PdNi6AuIn4 (Pmm2) (+0.8% biaxial strain in the (001) plane) was studied in PBE, where its density of states within about 0.4 eV of the Fermi level equals 0.764 states/eV per atom, its energy relative to the unstrained cell equals 1.240 meV/atom and its mean in-plane stress, positive in tension equals 1.323 GPa.
Within rVV10, gallium nitride (P6_3/mmc) is found to have a lowest optical phonon at the zone centre (negative if imaginary) of 33.41 cm⁻¹.
InAg2Au (P3m1) was studied in PET-OMat-S (machine-learned potential), where its bulk modulus equals 68 GPa.
R-phase bismuth ferrite (+1.2% biaxial strain in the (0001) plane) was studied in PBEsol (remark: doubtful), where its mean electron mass equals 3.28 electron masses.
Within PBE, Bi2SnHg (R3m) is found to have a volume of 40.1 Å³ per atom.
2H-tungsten diselenide was studied in vdW-DF-cx (remark: without LO-TO splitting), where its top optical phonon equals 304 cm⁻¹. In experiments on it, the highest zone-centre phonon is 310 cm⁻¹ (resonant Raman scattering).
Within LAK, cubic Laves phase SrPd2 (Fd-3m) is found to have a density of states within about 0.2 eV of the Fermi level of 0.335 states/eV per atom.
Within PBE, MoVN2 (P-6m2) (on the lattice of NbMoN2) is found to have a density of states within about 0.2 eV of the Fermi level of 0.724 states/eV per atom.